Calculated properties

rhombohedral Li4Zn3S5 (#160); DFT-r2SCAN; net magnetic moment: 0.00 μB/atom
WC (P63/mmc), no spin; DFT-r2SCAN; volume: 10.5 Å³/atom; vs measured: WC (P-6m2): volume = 10.38 Å³/atom (300 K, diffraction)
trigonal ScNi3Al2 (#164); DFT-r2SCAN; net magnetic moment: 0.00 μB/atom
monoclinic NiIrAs2Se2 (#4); DFT-r2SCAN; density: 8.93 g/cm³; energy above competing phases: 40 meV/atom; cohesive energy: 4.18 eV/atom; states at Fermi level: 0.47 per eV per atom